First-principles data

At the r²SCAN level, zirconium ruthenium carbide (ZrRu$_{3}$C) (Pm$\bar{3}$m, No. 221) shows a phonon-limited resistivity at 300 K along the best direction in r2SCAN of 11.53 μΩ cm, a ratio of the highest to the lowest resistivity by direction in r2SCAN of 1, a phonon-limited resistivity at 77 K by Ziman's formula in r2SCAN of 1.35 μΩ cm, a rise of the phonon-limited resistivity with temperature at 300 K in r2SCAN of 0.38 % per K, a Drude lifetime of the electrons at 300 K in r2SCAN of 24.2 fs and a plasma energy in r2SCAN of 4.18 eV.

According to evGW0 from r2SCAN, B4 magnesium selenide has a least direct gap by evGW0 of 4.82 eV. When MgSe (zinc blende, F-43m) is measured, the band gap is 4.05 eV (300 K).

At the HSE06+D3 level, InTeCl (Pmn21) shows a magnetic moment of 0.00 μB/atom.

According to r²SCAN, lithium tetrafluoroaluminate (LiAlF$_{4}$) (C222$_{1}$, No. 20) has a density of 2.78 g/cm³ and a cohesive energy of 5.08 eV/atom.

At the HSE level, Sb2O3 (Pnma) shows a computed band gap of 4.35 eV. Experimentally, Sb2O3 (phase not stated) has a band gap of 4.2 eV.

According to GGA-PBEsol, NiAs-type PtSb has a volume of 20.6 Å³/atom. In experiments on it, the volume is 20.10 Å³/atom (diffraction).

At the r²SCAN level, Zr$_{2}$Hg intermetallic (I4/mmm, No. 139) shows a volume of 22.4 Å³/atom.

At the DD-r2SCANH with spin-orbit coupling level, thallium lanthanum selenide (TlLaSe$_{2}$) (R$\bar{3}$m, No. 166) shows a computed band gap of 2.44 eV.

According to r2SCAN+D4, Lu$_{2}$C$_{3}$Cl$_{2}$ (P$\bar{3}$m1, No. 164) has a volume of 18.8 Å³/atom.

At the r²SCAN level, ZrGe$_{2}$O$_{6}$ (P$\bar{3}$1m, No. 162) shows a magnetic moment of 0.00 μB/atom.

At the r²SCAN level, palladium thallium phosphide (Pd$_{5}$TlP) (P4/mmm, No. 123) shows a formation energy of -0.45 eV/atom.

According to r²SCAN, InGa$_{2}$BO$_{6}$ (Pnma, No. 62) has a magnetic moment of 0.00 μB/atom.